According to BLYP, Ca2MgBeSb2H2 (space group P3m1) ((2+2) SL) (remark: doubtful: it includes the strain energy of another functional's geometry) has an E_form of -0.6 eV atom⁻¹.
At the PET-OMat-S (machine-learned potential) level, XA-type Fe2NiAl shows an E_form of -0.3 eV atom⁻¹.
According to rMS-RPBEl, Ti2CdAu (space group P21/m) ((4+4) SL) (remark: doubtful: it includes the strain energy of another functional's geometry) has an E_form of -0.3 eV atom⁻¹.
According to PET-OMat-S (machine-learned potential), Ta2AsP (space group Pmm2) ((4+4) SL) has an E_form of -0.7 eV atom⁻¹.
At the DFT-PBEsol level, YGaSiGe (space group P4/mmm) (2 + 2 superlattice) shows an E_form of -0.5 eV atom⁻¹.
According to DFT-PBEsol, Sr2Y2CuAgSeSTe4 (space group Amm2) (1 + 1 superlattice) has an E_form of -1.4 eV atom⁻¹.
At the PET-OMat-S (machine-learned potential) level, MnFeB (space group P4/mbm) (1 + 1 superlattice) shows an E_form of -0.3 eV atom⁻¹.
At the PET-MAD-S 1.6 (machine-learned potential) level, Ta2Si (space group I4/mcm) shows an E_form of -0.6 eV atom⁻¹. Experiment gives it a formation enthalpy of -30.7 kcal/mol (298 K).
At the optB88-vdW level, Sc4AuAg2Cd (space group R-3m) (remark: doubtful: it includes the strain energy of another functional's geometry) shows an E_form of -0.5 eV atom⁻¹.
At the OFR2 level, Cu5Au5Sn2 (space group P21) ((2+2) SL) (remark: doubtful: it includes the strain energy of another functional's geometry) shows an E_form of 0.0 eV atom⁻¹.
According to PET-MAD-S 1.6 (machine-learned potential), BaGaSnH (space group P3m1) has an E_form of -0.6 eV atom⁻¹.
At the DFT-PBEsol level, LaSc3As4 (space group Cmmm) shows an E_form of -1.4 eV atom⁻¹.
At the DFT-HSE06 level, RbCs2Cu3P2 (space group R-3m) shows an E_form of -0.4 eV atom⁻¹.
According to DFT-PBEsol, Mn2Co4SiGe (space group P4/nmm) (2 + 2 superlattice) has an E_form of -0.4 eV atom⁻¹.
At the DFT-PBEsol level, Sr3Ca3Zn2 (space group Pmma) ((2+2) SL) shows an E_form of -0.1 eV atom⁻¹.
At the RPA@r²SCAN level, IrGe (space group P63/mmc) shows an E_form of -0.2 eV atom⁻¹. Measurements on IrGe (Pnma) find a formation enthalpy of -66.2 kJ/mol (by direct synthesis calorimetry).